At the GGA-PBEsol level, Cu2ZnSiSe4 [I-4] shows a formation energy of -0.4 eV per atom.
According to GGA-PBEsol, ordered Ga<sub>0.75</sub>Al<sub>0.25</sub>N [Cm] (uniaxial strain ε = -3% along [001]) has a volume of 11 Å³ per atom.
According to PET-OMat-S (machine-learned potential), the titanium chromium selenide TiCrSe<sub>2</sub> [P-3m1] has a formation energy of -0.7 eV per atom.
According to GGA-PBEsol, ordered In<sub>0.5</sub>Ga<sub>0.5</sub>As [P3m1] (in the InGaSb<sub>2</sub> lattice) has a shear modulus (Hill average) of 23.21 GPa, a Young's modulus (Hill average) of 48.16 GPa, an elastic constant C11 of 49.68 GPa, an elastic constant C12 of 3.94 GPa, an elastic constant C13 of -1.67 GPa and an elastic constant C33 of 55.65 GPa.
According to PET-OMAD-S+D3(BJ) (machine-learned potential), ordered Mg<sub>0.5</sub>Zn<sub>0.5</sub>O [P3m1] ((10-10) in-plane biaxial strain of +2%) has a volume of 12 Å³ per atom.
Measurements on BaTiO3 (R3m) find a volume of 12.84 Å³/atom (diffraction). At the rigid-ion Morse (force field) level, rhombohedral barium titanate (remark: doubtful) shows a volume of 13 Å³ per atom.
At the GGA-PBEsol level, Fe<sub>3</sub>In<sub>2</sub> intermetallic [R-3m] shows a magnetic moment of 1.3 μB per atom.
In experiments on Cu2O (Pn-3m), the shear modulus is 10.35 GPa (Cu2O type, Hill average from single-crystal elastic constants, ultrasonic pulse), the Young's modulus is 30.12 GPa (cuprite, 293 K), the C11 is 116.5 GPa (pulse-echo), the C12 is 105 GPa, the C44 is 10.9 GPa (cubic) and the Poisson's ratio is 0.454 (single crystal, ultrasonic). At the PET-MAD-S 1.6 (machine-learned potential) level, cuprite cuprous oxide shows a shear modulus (Hill average) of 9.36 GPa, a Young's modulus (Hill average) of 27.42 GPa, an elastic constant C11 of 145.8 GPa, an elastic constant C12 of 119.0 GPa, an elastic constant C44 of 7.35 GPa and a Poisson's ratio (Hill average) of 0.464.
At the GGA-PBEsol level, hexagonal close-packed iridium shows a lowest optical phonon at the zone centre (negative if imaginary) of 126.1 cm⁻¹.
At the r²SCAN level, Ga<sub>2</sub>AlP<sub>2</sub>As [P3m1] shows a calculated smallest direct gap of 1.523 eV.
At the Stillinger-Weber (force field) level, a two-dimensional (2D) nanosheet of ordered W<sub>0.5</sub>Mo<sub>0.5</sub>SSe (in-plane strain: +0.75%, biaxial) shows an energy relative to the unstrained cell of 1.494 meV/atom and a mean in-plane stress, positive in tension of 1.047 N/m.
At the optB88-vdW level, VTaGe2 [R-3m] (on the lattice of VTaSi2) shows a density of states within about 0.2 eV of the Fermi level of 0.873 states/eV per atom and a mean Fermi velocity of 3.027 10⁵ m/s.
According to GGA-PBEsol, the titanium tin telluride TiSnTe<sub>4</sub> [Imma] has a formation energy of -0.4 eV per atom.
According to LDA, chalcopyrite CdSiAs2 [I-42d] has a volume of 23 Å³ per atom.
At the HSE06@PBE level, KAlHf2S5O [Amm2] shows a calculated band gap of 2.1 eV.
At the r²SCAN level, TmHg intermetallic [Pm-3m] shows a density of states within about 0.2 eV of the Fermi level of 3.942 states/eV per atom, a mean Fermi velocity of 1.053 10⁵ m/s, a spin polarisation near the Fermi level of -87.90 % and a largest spin moment on one atom of 1.444 μB.
In the lab, K2PtCl4 (P4/mmm) shows a formation enthalpy of -1.578 eV/atom (298 K). At the r²SCAN level, tetragonal K2PtCl4 (potassium tetrachloroplatinate(II)) [P4/mmm] shows a formation energy of -1.6 eV per atom.
According to r²SCAN, the cesium barium bromide Cs<sub>4</sub>BaBr<sub>6</sub> [R-3c] (uniaxial strain ε = +2.4% along [11-20]) (remark: doubtful) has a hole mass (harmonic mean over directions) of 2.301 m_e.
According to GGA-PBEsol, CuPt-ordered In<sub>0.5</sub>Ga<sub>0.5</sub>P [R3m] (at a pressure of 0.5 GPa) has a volume of 23 Å³ per atom.
At the GGA-PBE level, rutile SnO2 [P42/mnm] shows a lowest optical phonon at the zone centre (negative if imaginary) of 110.8 cm⁻¹.
According to GGA-PBE, the thallium lutetium oxide TlLuO<sub>2</sub> [R-3m] has a lowest optical phonon at the zone centre (negative if imaginary) of 21.67 cm⁻¹.
According to MACE-MPA-0 (machine-learned potential), Rb<sub>3</sub>As<sub>5</sub>O<sub>9</sub> [P31m] has a volume of 22 Å³ per atom.
According to PBEsol+U, the rubidium manganese selenide Rb<sub>2</sub>MnSe<sub>2</sub> [Ibam] has a largest spin moment on one atom of 4.521 μB.
At the PBE+D3 level, the cesium gold indium bromide Cs<sub>2</sub>AuInBr<sub>6</sub> [Fm-3m] shows a lowest optical phonon at the zone centre (negative if imaginary) of 28.72 cm⁻¹.
According to GGA-PBEsol, Mn3PtNi8 [C2/m] has a volume of 11 Å³ per atom.
At the optB88-vdW level, W<sub>2</sub>MoS<sub>3</sub>Se<sub>3</sub> [Cm] ((001) in-plane biaxial strain of +1.6%) shows a volume of 20 Å³ per atom.
At the GGA-PBE level, ordered Co<sub>2</sub>Si<sub>0.75</sub>Ge<sub>0.25</sub> [Pm] ((001) in-plane biaxial strain of +1.5%) shows a longest distance from Ge to its first shell of neighbours of 2.659 Å and a strain normal to the (001) plane of -1.220 %.
According to HSE06, In2Ga3AlAs6 [Cm] (+1.5% biaxial strain in the (001) plane) has a calculated band gap of 0.8 eV.
According to rev-vdW-DF2, K2Ca2Cl5Br [Cmmm] has a formation energy of -2.4 eV per atom.
At the HSEsol level, NaGeNO [Pca2<sub>1</sub>] shows a calculated band gap of 4.4 eV.
At the GGA-PBEsol level, ordered Hg<sub>0.25</sub>Zn<sub>0.75</sub>S [P3m1] (+3.38% [1-100]/[11-20] shear strain) shows a hole mass (harmonic mean over directions) of 0.478 m_e, an energy relative to the unstrained cell of 1.923 meV/atom and a shear stress of 0.882 GPa.
As measured, BaRuO3 (9-layer polytype, R-3m) at ambient pressure has a highest zone-centre phonon of 625 cm⁻¹ (single crystal, 300 K, Raman scattering). At the MACE-MPA-0 (machine-learned potential) level, cubic barium ruthenate (at a pressure of 4 GPa) (remark: without LO-TO splitting) shows a highest zone-center phonon of 484 cm⁻¹.